AlCu6Ga (Pmm2) by DFT (PBEsol) → atomic volume 12 Å³ per atom
O4SiSn (Cmmm) by PET-MAD-S 1.6 (machine-learned potential) → atomic volume 10 Å³ per atom
O2Ti(B), +3% biaxial strain in the (001) plane by GFN1-xTB (tight binding) → atomic volume 11 Å³ per atom [observed: unstrained TiO2 (P42/mnm): volume 10.41 Å³/atom (diffraction)]
ZrS2 (P21/c), -1.2% biaxial strain in the (001) plane by DFT (PBEsol) → atomic volume 20 Å³ per atom
Cd2SSe (Pmn2_1) by SevenNet-0 (machine-learned potential) → atomic volume 28 Å³ per atom
diamond-cubic Ge (Fd-3m) by PBE+SOC → atomic volume 25 Å³ per atom [observed: volume 22.63 Å³/atom (diffraction)]
NiAs-type PtSn (P6_3/mmc) by PET-MAD-S 1.6 (machine-learned potential) → atomic volume 20 Å³ per atom [observed: volume 19.81 Å³/atom (diffraction)]
Ni3Pd2PtRu2 (Pmm2) by PET-OMat-S (machine-learned potential) → atomic volume 13 Å³ per atom
Cr2GdKO6 (P4/mmm) by DFT (PBE) → atomic volume 11 Å³ per atom
Mg3O8Zn5 (P3m1), P3m1 order with 12% unlike pairs by SevenNet-l3i5 (machine-learned potential) → atomic volume 12 Å³ per atom
Ge3Pd8Si (P-6m2) by DFT (PBEsol) → atomic volume 15 Å³ per atom
HgSe2Zn (P6_3mc) by r2SCAN+D3(BJ) → atomic volume 26 Å³ per atom
As2Co2TiZr (P-4m2) by BLYP → atomic volume 16 Å³ per atom
Cd6S3SeTe2 (P3m1), +2% biaxial strain in the (11-20) plane by DFT-LDA → atomic volume 28 Å³ per atom
CdHgTe2 (P3m1), -3% uniaxial strain along [11-20] by PET-OMAD-S (machine-learned potential) → atomic volume 34 Å³ per atom
CGe4Sn (C2) by revPBE → atomic volume 22 Å³ per atom
HfNiSi2 (P4/mmm) by PET-OMat-S (machine-learned potential) → atomic volume 14 Å³ per atom
C2Ge2PbSi3 (R3m) by PET-OMat-S (machine-learned potential) → atomic volume 17 Å³ per atom
TaNb2W4Al (P4/mmm) by DFT (PBE) → atomic volume 17 Å³ per atom
CaHfAg7Hg3 (Pm) by MACE-MPA-0 (machine-learned potential) → atomic volume 20 Å³ per atom
As2Cl12Cs4Mn (R-3m), +1.5% uniaxial strain along [1-100] by DFT (PBEsol) → atomic volume 29 Å³ per atom
Cd3O8Pb5 (Imm2) by SevenNet-0 (machine-learned potential) (remark: doubtful: it relaxed to a cell whose proportions differ from the given one's by over 8%) → atomic volume 23 Å³ per atom
Hg4ZnSeTe4 (I-4) by DFT (PBE) → atomic volume 34 Å³ per atom
Ti2HfCN2 (Imm2), -1% uniaxial strain along [100] by PET-MAD-S 1.6 (machine-learned potential) → atomic volume 10 Å³ per atom